Calculations on Pb4AuNa3 [#111] with r²SCAN+rVV10 yield an E_form of -0.05 eV atom⁻¹.

Calculations on ZnGdON [#166] with r²SCAN+rVV10 yield a mass per unit volume of 8.04 g cm⁻³, a formation energy ΔE_cp relative to the most competing phases of 31 meV atom⁻¹ and a cohesion energy of 5.28 eV atom⁻¹.

Calculations on VLuF6 [#74] with r²SCAN+U (remark: the magnetic order is undecided) yield a magnetic moment of 0.25 μB/atom.

With r²SCAN, we obtain for OsKCs2O6 [#63] a mass per unit volume of 5.25 g cm⁻³, a formation energy ΔE_cp relative to the most competing phases of 31 meV atom⁻¹ and a cohesion energy of 4.18 eV atom⁻¹.

Calculations on WSrO4 [#121] with r²SCAN yield an average volume per atom of 16.2 Å³ per atom.

With r²SCAN+D4, we obtain for P4O6S2 [C2/c] a mass per unit volume of 2.18 g cm⁻³ and a formation energy ΔE_cp relative to the most competing phases of 94 meV atom⁻¹.

With r²SCAN+rVV10, we obtain for PbP2O6 [P-1] an E_form of -2.19 eV atom⁻¹.

With r²SCAN+D3, we obtain for YOBr [#59] a calculated E_g^dir of 4.97 eV.

With r²SCAN+U, we obtain for CoBO3 [#20] an average volume per atom of 8.9 Å³ per atom.

Calculations on HfTaCN [P4/mmm] with r²SCAN yield a mass per unit volume of 14.08 g cm⁻³, a cohesion energy of 7.92 eV atom⁻¹ and a total DOS at the Fermi energy of 0.31 per eV per atom.

With r²SCAN, we obtain for SrAlSnH [P3m1] an E_form of -0.55 eV atom⁻¹.

With GGA-PBEsol, we obtain for Re4ScSi2 [#136] a mass per unit volume of 13.10 g cm⁻³ and a total DOS at the Fermi energy of 0.50 per eV per atom.

With r²SCAN+rVV10, we obtain for RbAgSc2Se4 [Cmcm] a mass per unit volume of 5.03 g cm⁻³, a formation energy ΔE_cp relative to the most competing phases of 97 meV atom⁻¹ and a cohesion energy of 4.39 eV atom⁻¹.

Calculations on TaKS3 [#11] with r²SCAN+rVV10 yield an E_form of -1.29 eV atom⁻¹.

Calculations on RuNaRb2Br6 [#164] with r²SCAN yield a calculated E_g^dir of 0.68 eV.

Calculations on Ta2RbCsO6 [#12] with r²SCAN yield a magnetic moment of 0.00 μB/atom.

Calculations on Rb2MnF4 [I4/mmm] with r²SCAN+rVV10 yield a magnetic moment of 0.00 μB/atom.

With r²SCAN, we obtain for cubic TiPbO3 [#221] a magnetic moment of 0.00 μB/atom.

With HSE, we obtain for TiOs2Ge [#225] a calculated E_g^dir of 0.68 eV.

With r²SCAN, we obtain for Mn2VO4 [Fd-3m] an E_form of -2.21 eV atom⁻¹.

With r²SCAN, we obtain for RbCu2H3 [Cmcm] a magnetic moment of 0.00 μB/atom.

Calculations on MnBe3O4 [#215] with r²SCAN+U yield a mass per unit volume of 3.62 g cm⁻³ and a formation energy ΔE_cp relative to the most competing phases of 224 meV atom⁻¹.

Calculations on HfTaN3 [Cmcm] (wavelength: 633, thickness: 10) with r²SCAN, for the best-conducting or the mean polarisation yield a photon energy at which the imaginary part of the interband dielectric function reaches 1 (highest-conductivity polarization or polarization average) of 0.84 eV.

With r²SCAN, we obtain for CdGeP2 [#115] an average volume per atom of 22.5 Å³ per atom. As measured, CdGeP2 (I-42d) has a volume of 22.15 Å³/atom (diffraction).

Calculations on BeSiO3 [#39] with r²SCAN yield an ion-clamped dielectric constant (r²SCAN) of 2.53.

Calculations on CrTlTe2 [#164] with r²SCAN+rVV10 yield an E_form of -0.43 eV atom⁻¹.

With r²SCAN+rVV10, we obtain for PbLiCl3 [#206] a calculated energy gap of 4.20 eV.

With rev-vdW-DF2, we obtain for Cs2TiI6 [Fm-3m] a mass per unit volume of 4.82 g cm⁻³ and a formation energy ΔE_cp relative to the most competing phases of -51 meV atom⁻¹.

With GGA-PBE, we obtain for Ta2CaO6 [#26] a mass per unit volume of 6.93 g cm⁻³, a formation energy ΔE_cp relative to the most competing phases of 21 meV atom⁻¹ and a cohesion energy of 7.10 eV atom⁻¹.

With r²SCAN, we obtain for K3AgC3N3 [#2] an average volume per atom of 26.8 Å³ per atom.

Calculations on alpha-MnS [#225] with r²SCAN+rVV10 yield an average volume per atom of 17.0 Å³ per atom. When MnS (Fm-3m) is measured, the volume is 17.82 Å³/atom (diffraction).

Calculations on orthorhombic perovskite ScLaO3 with r²SCAN yield an E_form of -3.83 eV atom⁻¹.